DFT results

With r2SCAN+SOC, we obtain for LaAgAuSi2 in F222 a density of states within about 0.4 eV of the Fermi level of 0.247 states/eV per atom and an energy of mixing from LaAg2Si2 and LaAu2Si2 in the I4/mmm structure of -15.16 meV/atom.
With r2SCAN, we obtain for Ba2O6SbTl in I4/m a hole mass (harmonic mean over directions) of 1.584 m_e.
Calculations on Hf3N4Ta in Pmm2 (uniaxial strain ε = +0.75% along [100]) with LDA yield a density of states within about 0.2 eV of the Fermi level of 0.318 states/eV per atom.
With LDA, we obtain for H2Br3 in Fdd2 a calculated band gap of 0.00 eV.
Calculations on MnPbPd2 in Fm-3m (-1.2% (001) biaxial strain) with PBEsol yield a lowest optical phonon at the zone centre (negative if imaginary) of 92.13 cm⁻¹.
Calculations on MgO in P3m1 with LDA yield a calculated smallest direct gap of 3.240 eV. Experimentally, MgO (Fm-3m) has a band gap of 7.8 eV.
With r2SCAN, we obtain for B4N5Sc in I-4m2 (same cell size and shape as AlB4N5) a calculated smallest direct gap of 1.402 eV.
Calculations on NaLi3B2F10 in C2/m (+0.5% biaxial strain in the (001) plane) with r2SCAN yield an energy relative to the unstrained cell of 0.144 meV/atom and a mean in-plane stress, positive in tension of 0.430 GPa.
Calculations on ScSi in Pnma with r2SCAN-L yield an energy of formation of -0.80 eV/atom.
Calculations on GeSiTi2Zr2 in Imma with PET-OMAD-S (machine-learned potential) yield a transverse speed of sound in a polycrystal of 3.060 km/s and an elastic Debye temperature of 392.4 K.
Calculations on Ca2LaS3 in P-3m1 with BLYP yield a volume of 25.4 Å³/atom.
Calculations on D022 Pt3V (uniaxial strain ε = -0.75% along [110]) with HSE06 yield a net moment of 0.31 μB/atom. In the lab, unstrained Pt3V (I4/mmm) shows a saturation moment per atom of 0.025 μB (4.2 K, high-field magnetization to 150 kOe).
Calculations on N3O2SSc6 in C2/m with PBEsol yield a density of states within about 0.4 eV of the Fermi level of 0.281 states/eV per atom, a shear modulus (Hill average) of 121.9 GPa, a Young's modulus (Hill average) of 297.1 GPa, a highest zone-centre vibration of the computed cell of 577.6 cm⁻¹, an energy of mixing from Sc2NO and Sc2NS in the R-3m structure of 78.08 meV/atom and a Poisson's ratio (Hill average) of 0.218.
Calculations on gamma′-AlNi3 in Pm-3m (uniaxial strain ε = -1% along [001]) with r2SCAN yield a density of states within about 0.2 eV of the Fermi level of 0.557 states/eV per atom, a mean Fermi velocity of 3.157 10⁵ m/s, a spin polarisation near the Fermi level of -62.70 %, a largest spin moment on one atom of 0.350 μB, an energy relative to the unstrained cell of 0.525 meV/atom and a uniaxial stress, positive in tension of -1.478 GPa. Experiment gives unstrained AlNi3 (cubic Cu3Au type (L1_2), Pm-3m) an ordered moment of 0.075 μB (for Ni, magnetisation).
With optPBE-vdW, we obtain for BN4PSi in R3 (remark: without LO-TO splitting) a top optical phonon of 1348 cm-1.
Calculations on GaH4InK2 in Amm2 with HSE06 yield a calculated band gap of 1.76 eV.
With r2SCAN, we obtain for CHfMoN in P31m an energy of formation of -0.62 eV/atom.
Calculations on C3Cd2 in C2/m with LDA (remark: doubtful: it includes the strain energy of another functional's geometry) yield an energy of formation of 0.96 eV/atom.
With vdW-DF3-opt2, we obtain for AlGaSc6Si4 in C2/m a volume of 18.5 Å³/atom.
With PBEsol, we obtain for Ta2AlCo5 in C222 (-1.2% uniaxial strain along [100]) a volume of 12.2 Å³/atom.
Calculations on ordered Sc0.25Al0.75N in Amm2 with G0W0+BSE yield a refractive index at 589 nm with excitons of 2.333.
Calculations on KAuICl in R3m with PBEsol yield a lowest optical phonon at the zone centre (negative if imaginary) of 47.91 cm⁻¹, a mean electronic relative permittivity of 2.687, a long-wavelength refractive index (mean over directions) of 1.639 and a birefringence (extraordinary less ordinary index) of 0.324.
With PBEsol, we obtain for Sr2YAgSe4 in P2/m a volume of 26.2 Å³/atom.
Calculations on LiRhS2 in P-3m1 with r2SCAN+D3(BJ)-ATM yield a hole mass (harmonic mean over directions) of 1.212 m_e.